DFT results

| Compound | Space group | System | experimental value | Method | Remark | Result |
|---|---|---|---|---|---|---|
| Ge6H22N2O6P2 | P2_1/c | - | - | GW (G₀W₀@r2SCAN) | - | calculated lowest direct bandgap 6.158 eV |
| CuAu-ordered In0.5Ga0.5P | P-4m2 | +1.2% biaxial strain in the (001) plane | unstrained In0.5Ga0.5P (alloy, F-43m): band gap = 1.9 eV (295 K) | PBEsol | - | calculated lowest direct bandgap 0.858 eV |
| MgHgZnCdS4 | Cm | - | - | HSE06 | - | calculated lowest direct bandgap 2.089 eV; mh* (harmonic average over directions) 0.414 m_e |
| Mg4WTe3O16 | C2 | -3% biaxial strain in the (001) plane, other dimensions held | - | HSE06 | - | calculated lowest direct bandgap 4.542 eV; average of the two in-plane principal stresses (tension taken as positive) -11.52 GPa |
| GeS2 | P4_2/nmc | - | - | r2SCAN0 | - | calculated lowest direct bandgap 3.571 eV |
| SrCuO2 | Cmmm | - | SrCuO2 (Cmcm): optical gap = 1.42 eV (roughly, for light polarised along the Cu–O chains, at 300 K, by optical absorption and photoreflectance, on a single crystal) | HSE06 | doubtful | calculated lowest direct bandgap 0.922 eV |
| KLaS2 | R-3m | - | - | PBEsol | - | calculated lowest direct bandgap 2.762 eV |
| Sn2BiNbO6 | R3 | +3% uniaxial strain along [11-20] | - | GW (G₀W₀@r2SCAN) | - | calculated lowest direct bandgap 3.759 eV |
| NaIn3Sb2Te2 | P-4m2 | on the lattice of AgIn3Sb2Te2 | - | LDA | doubtful: the gap is so narrow that the bands may be crossed or inverted | calculated lowest direct bandgap 0.142 eV |
| weberite-type La3NbO7 | Pnma | +2.4% biaxial strain in the (100) plane, other dimensions held | - | HSE06 | - | calculated lowest direct bandgap 4.544 eV; mh* (harmonic average over directions) 2.900 m_e |
| PbCO3 | R32 | - | PbCO3 (Pnma): band gap = 4.4 eV | WC | - | calculated lowest direct bandgap 3.601 eV |
| ZrS3 | P21/m | +2.25% shear strain between [001] and [010] | unstrained ZrS3 (P21/m): hole mass = 0.49 m_e (along a, nano-ARPES); unstrained ZrS3 (ZrSe3 type, P21/m): smallest direct gap = 2.57 eV (single crystal, E perpendicular to b, optical absorption) | HSE06+D3 | - | calculated lowest direct bandgap 2.035 eV; mh* (harmonic average over directions) 0.714 m_e; E(ε) − E(0) 0.349 meV atom⁻¹; τ_shear 0.231 GPa |